formula, space group, case, functional, remark, result, expt.
TiSn2S4Se2, P3m1, -, PET-MAD-S 1.6+D3(BJ) (machine-learned potential), -, elastic constant C44 10.84 GPa; Poisson's ratio (Hill average) 0.253, -
CuPt-ordered In0.5Ga0.5As, -, -1% isotropic strain within the (0001) plane, LAK, -, computed band gap 0.29 eV, "In0.5Ga0.5As (alloy, F-43m): band gap = 0.72 eV (polycrystal, 300 K, direct, n = 5e16 to 2.5e18 cm-3, photoconductivity)"
ordered Mg0.75Zn0.25O, "Pmmm, No. 47", -3% strain applied along the [100] axis, WC, -, volume 9.4 Å³/atom, -
CdS, Cmcm, on the lattice of MnS, r2SCAN, -, computed band gap 1.09 eV, "unstrained CdS (hexagonal, P63mc): band gap = 2.42 eV"
ordered Sc0.5In0.5N, "C2/m, No. 12", +2% isotropic strain within the (001) plane, PBEsol, -, "hole mass (harmonic mean over directions) 0.596 m_e; energy relative to the unstrained cell 9.354 meV/atom; mean in-plane stress, positive in tension 6.171 GPa", -
PbSnSSe, "R3m, No. 160", -, PET-OMAD-S (machine-learned potential), -, volume 26.0 Å³/atom, -
chalcopyrite BeGeP2, -, -1.5% strain applied along the [001] axis, PBEsol, -, volume 17.3 Å³/atom, -
ordered Na0.8Li0.2Br, "I4/mmm, No. 139", -, r2SCAN, -, hole mass (harmonic mean over directions) 1.281 m_e; shear modulus (Hill average) 14.15 GPa; Young's modulus (Hill average) 35.25 GPa; elastic constant C11 40.66 GPa; elastic constant C12 17.17 GPa, -
CdMgGa4O8, "F-43m, No. 216", "+2% biaxial strain in (001), no Poisson relaxation", PBEsol, -, electron effective mass 0.22 m_e, -
Al2GaSb2As, "P3m1, No. 156", -, PBE+D3(BJ), -, lowest optical phonon at the zone centre (negative if imaginary) 45.42 cm⁻¹, -
SrCuN, "P63/mmc, No. 194", -, PBEsol, -, bulk modulus 97 GPa, -
wurtzite Si0.5Ge0.5, -, +2.4% strain applied along the [11-20] axis, Tersoff (force field), without LO-TO splitting, highest zone-center phonon 443 cm-1, "Si0.5Ge0.5 (diamond-type random alloy, Fd-3m): highest zone-centre phonon = 490 cm⁻¹ (film, 300 K, Raman scattering)"
Li3PS4, I-42m, +0.75% biaxial strain in the (110) plane, MACE-MPA-0 (machine-learned potential), -, volume 19.9 Å³/atom, -
ZrWSi, "P-62m, No. 189", -, PBE, doubtful: it includes the strain energy of another functional's geometry, formation energy -0.53 eV/atom, -
B2 ruthenium aluminide, "Pm-3m, No. 221", -, PBE, -, volume 13.6 Å³/atom, volume = 13.39 Å³/atom (diffraction)
ZrNb3Si4, "Pm, No. 6", -, PET-MAD-S 1.6 (machine-learned potential), -, bulk modulus 176 GPa, -